First-principles data

* Zr2Pt(101) (space group I4/mcm): r²SCAN workfunction 3.63 eV
* Sc2CF2 (space group P-3m1): HSE06 calculated smallest valence-to-conduction band separation at the same k-point 2.38 eV
* La6Mg23Sb (space group Fm-3m): r²SCAN mean atomic volume 26.5 Å3/atom; vs experiment: volume 26.54 Å³/atom (298 K, diffraction)
* Hf2AgN (space group Cmcm): r²SCAN modulus of rigidity (G) 77 GPa, Young's modulus 198 GPa
* Ti2N (space group Cmcm), (023) surface: r²SCAN workfunction 3.75 eV
* LaCu8Al4 (space group I4/mmm): r²SCAN mean atomic volume 14.4 Å3/atom
* Ta6W3Re(010) (space group P21/m): r²SCAN E_surf 3.02 J/m²
* Mg7Zn56SnO64 (space group Cm): r²SCAN net magnetization 0.00 μ_B/atom
* CuGa15Si16O48 (space group P31m): r²SCAN B_0 153 GPa
* Sr7W4O19 (space group C2/m), cobalt-on-strontium substitution: the study of a defect in HSE06 (with r2SCAN's lattice and size correction) donor level below the CBM (HSE06) 2.82 eV, HSE06 defect acceptor level above the VBM 3.81 eV, HSE06 depth of the defect's deepest level from the nearer band edge 1.43 eV
* BaP2 (space group P21/c): r2SCAN+rVV10 modulus of rigidity (G) 24 GPa, Young's modulus 60 GPa
* Bi2GeO5 (space group Cmc21): r2SCAN+rVV10 heat of formation -1.58 eV atom⁻¹
* CaZn2F6 (space group P-31m): r²SCAN mean atomic volume 12.9 Å3/atom
* Li3Mn2(P2O7)2 (space group P1): r2SCAN+U B_0 72 GPa
* ZnHfN2 (space group Pna21): r²SCAN mean atomic volume 13.4 Å3/atom
* ZrNb2Tc(013) (space group Immm): r²SCAN E_surf 2.43 J/m²